First-principles data

Q: What does DFT-HSE06 give for hexagonal SrMnO3 (P63/mmc, hexagonal)?
A: The calculated band gap Eg is 2.70 eV.
Measurements on SrMnO3 (4H hexagonal perovskite, P63/mmc) find a band gap of 2.5 eV (film, UV-Vis transmission).

Q: What does GFN1-xTB (tight binding) give for a freestanding sheet of ZrMoS4?
A: The calculated band gap Eg is 0.25 eV.

Task: estimate the HSE06@PBE result for orthorhombic CaAl2HfO6 (Pmma, orthorhombic) (Pmma order with 33% unlike pairs).
Answer: calculated band gap Eg 5.13 eV

Q: What does DFT-r2SCAN give for trigonal Ga2PAs (P3m1, trigonal)?
A: The calculated band gap Eg is 1.13 eV.
As measured, Ga2PAs (alloy, F-43m) has a band gap of 2.0 eV (300 K).

Q: What does DFT-HSE06 give for CdSnO2 (P4mm) (at 2 GPa)?
A: The calculated band gap Eg is 0.98 eV.

Q: What does r²SCAN0 give for trigonal Cd3SSeTe (P3m1, trigonal)?
A: The calculated band gap Eg is 1.72 eV.

Task: estimate the SCAN result for monoclinic LaLuF6 (P2/m, monoclinic) (+2.4% uniaxial strain along [010]).
Answer: calculated band gap Eg 7.37 eV

Q: What does DFT-PBEsol give for monoclinic Sc4InN5 (C2/m, monoclinic) (-0.8% uniaxial strain along [001])?
A: The calculated band gap Eg is 0.64 eV.

Q: What does DFT-r2SCAN give for PtHf4C4Sn (P3m1) (on the lattice of PtTa4C4Sn)?
A: The calculated band gap Eg is 0.00 eV.

Q: What does DFT-PBE give for a freestanding sheet of ScSbS3?
A: The calculated band gap Eg is 1.74 eV.

Task: estimate the DFT-PBEsol result for alpha-quartz GeO2 (at 1.5 GPa).
Answer: calculated band gap Eg 3.40 eV
When GeO2 (hexagonal, quartz type, P3121) at ambient pressure is measured, the band gap is 6.6 eV.

Task: estimate the DFT-r2SCAN result for rhombohedral PbSiP2 (R3m, rhombohedral).
Answer: calculated band gap Eg 0.47 eV